DFT results

At the PBEsol+DMFT level, YNi6P4 (P-6m2) shows a calculated band gap Eg of 0.00 eV. According to GGA-PBEsol, La4AsTe3 (Cmmm) has a cell length a of 9.000 Å, a lattice parameter b of 12.65 Å, a cell length c of 4.443 Å, a D_calc of 6.653 g/cm3 and an average distance from each atom to its closest neighbor of 3.094 Å. At the PET-MAD-S 1.6 (machine-learned potential) level, Y4Te3S4 (C2/m) (shear strain of +1.2% between the [100] and [010] directions) shows an E_strained − E_unstrained of 0.300 meV per atom and a tangential stress of 0.284 GPa. According to MACE-MPA-0 (machine-learned potential), NiSnF6 (R-3) ([0001] axis strained uniaxially by -1%) has an average volume per atom of 13.8 Å³/atom. Experimentally, unstrained NiSnF6 (R-3) has a volume of 13.18 Å³/atom (diffraction).